Computed values

Formula	Space group	Functional	Result	experimental value
orthorhombic Rb₂Cu₂Cl₅	No. 62	HSE06	calculated least direct gap 0.50 eV; density 2.67 g/cm³; energy above competing phases 14 meV/atom	-
cubic Ba₆ZrS₈	No. 225	HSE06	calculated least direct gap 3.16 eV	-
MgO	-	HSE06	calculated least direct gap 6.61 eV	band gap = 8.0 eV (NaCl type)
monoclinic NiH₆C₄O₆	No. 14	HSE06	calculated least direct gap 5.84 eV	-
alpha-CsSO₂F	-	HSE06	calculated least direct gap 6.20 eV	-
orthorhombic Cs₃AuGe₄	No. 59	HSE06	calculated least direct gap 1.45 eV; calculated band gap with spin-orbit coupling 1.24 eV	-
hexagonal YN	No. 194	HSE06	calculated least direct gap 1.96 eV	YN (Fm-3m): smallest direct gap = 1.45 eV (powder, optical absorption edge)
antifluorite Ag2Te	Fm-3m	HSE06	calculated least direct gap 0.06 eV	-
tetragonal LiAlGeS₄	No. 82	HSE06	calculated least direct gap 4.27 eV	-
monoclinic CdZn₂O₃	No. 9	HSE06	calculated least direct gap 1.73 eV; density 6.09 g/cm³; energy above competing phases 31 meV/atom	-
monoclinic CsCaPO₄	No. 11	HSE06	calculated least direct gap 6.66 eV	-
Ruddlesden-Popper Ca₃Ti₂O₇	-	HSE06	calculated least direct gap 4.16 eV; density 3.83 g/cm³; energy above competing phases 25 meV/atom	band gap = 3.94 eV (single crystal, 300 K, optical absorption), density = 3.75 g/cm³ (annealed at 1200 C)
NH3	P213	HSE06	calculated least direct gap 6.25 eV	-
stannite-type Cu₂CdSiTe₄	-	HSE06	calculated least direct gap 1.28 eV	-
rhombohedral Ge₃As₂Se₆	No. 166	HSE06	calculated least direct gap 0.53 eV; calculated band gap with spin-orbit coupling 0.47 eV	-
HfZr3O8	I-42m	HSE06	calculated least direct gap 5.88 eV; calculated band gap with spin-orbit coupling 5.83 eV	-